Simulation summary

dhcp silver, +1.2% biaxial strain in the (0001) plane / PBEsol / volume 17 Å³/atom; vs measured: unstrained Ag (P63/mmc): volume 18.04 Å³/atom (diffraction)
cubic STO in Pm-3m, -0.8% biaxial strain in the (001) plane / PET-OMAD-S (machine-learned potential) / volume 12 Å³/atom; vs measured: unstrained SrTiO3 (Pm-3m): volume 11.85 Å³/atom (diffraction)
trigonal In3AlSbAs3 in P3m1 / PET-MAD-S 1.6 (machine-learned potential) / shear modulus (Hill average) 25.75 GPa / Young's modulus (Hill average) 66.81 GPa / elastic constant C11 88.87 GPa / elastic constant C12 40.40 GPa / elastic constant C13 30.95 GPa / elastic constant C33 112.9 GPa
Ba2ZrTiO6 in Amm2, +0.5% uniaxial strain along [100] / rigid-ion Morse (force field) (remark: doubtful) / volume 14 Å³/atom
Na6O2BrI in P4/mmm / PBE / volume 20 Å³/atom
rhombohedral ordered Ga1.5Al0.5O3 in R3, +4.5% biaxial strain in the (0001) plane, other dimensions held / PBE / hole mass (harmonic mean over directions) 1.753 m_e / energy relative to the unstrained cell 57.52 meV/atom / mean in-plane stress, positive in tension 19.39 GPa
tetragonal SrZrNi4Si4 in P4mm / SevenNet-l3i5 (machine-learned potential) (remark: without LO-TO splitting) / top optical phonon 405 cm-1
W2MoS6, atomically thin sheet, +2.4% uniaxial strain along a shortest lattice vector / PBEsol / energy relative to the unstrained cell 6.565 meV/atom / uniaxial stress, positive in tension 3.102 N/m
PdNi3GeSi3 in Pm / PET-OMat-S (machine-learned potential) / bulk modulus 149 GPa
Pt2Mo-type VNi2 in Immm, +1% uniaxial strain along [100] / LDA / volume 11 Å³/atom; vs measured: unstrained VNi2 (Immm): volume 11.57 Å³/atom (diffraction)
tetragonal InNaO in P4/mmm / PBEsol / energy of formation -1.0 eV/atom
trigonal InGaAlP3 in P3m1, -0.75% uniaxial strain along [1-100] / GFN1-xTB (tight binding) / volume 23 Å³/atom
hexagonal GaCrP in P-62m, +1.6% uniaxial strain along [1-100], other dimensions held / PBEsol (remark: doubtful: the cell may not be fully relaxed) / mean distance to the nearest neighbour 2.411 Å / shortest distance from Cr to its first shell of neighbours 2.360 Å / longest distance from Cr to its first shell of neighbours 2.391 Å
trigonal Mg2ZnSTe2 in P3m1, on the lattice of Cd2ZnSTe2 / LDA / theoretical band gap 0.3 eV
Ge2PtS3Se3, atomically thin sheet, +0.5% biaxial strain in its plane / PBE (remark: doubtful) / ionization energy 5.6 eV
rhombohedral Hf2W2C3 in R-3m / PBE+rVV10L (remark: doubtful: it includes the strain energy of another functional's geometry) / energy of formation -0.3 eV/atom
rhombohedral ZnSiO3 (zinc metasilicate) in R32 / MACE-MPA-0 (machine-learned potential) (remark: without LO-TO splitting) / top optical phonon 784 cm-1
orthorhombic V2Se5 in Cmmm / LAK (remark: doubtful: it includes the strain energy of another functional's geometry) / energy of formation -0.3 eV/atom
orthorhombic Fe2PtPd in Cmmm, at 6 GPa / LDA (VWN) / net moment 1.6 μB/atom
Nb4AlC3 in P63/mmc, at 4 GPa / PBEsol / density of states within about 0.4 eV of the Fermi level 0.285 states/eV per atom
orthorhombic Ag2MnInF7 in Imma / PBE+U / net moment 0.0 μB/atom
zinc-blende Si0.5Ge0.5, -1.6% biaxial strain in the (110) plane / GFN1-xTB (tight binding) / volume 23 Å³/atom
rhombohedral Si7C3 in R3m, +1.5% biaxial strain in the (0001) plane / GFN1-xTB (tight binding) / density of states within about 0.2 eV of the Fermi level 0.094 states/eV per atom / energy relative to the unstrained cell 4.855 meV/atom / mean in-plane stress, positive in tension 3.482 GPa
monoclinic Pd2Te2SeS in Pm / PBE / theoretical band gap 0.0 eV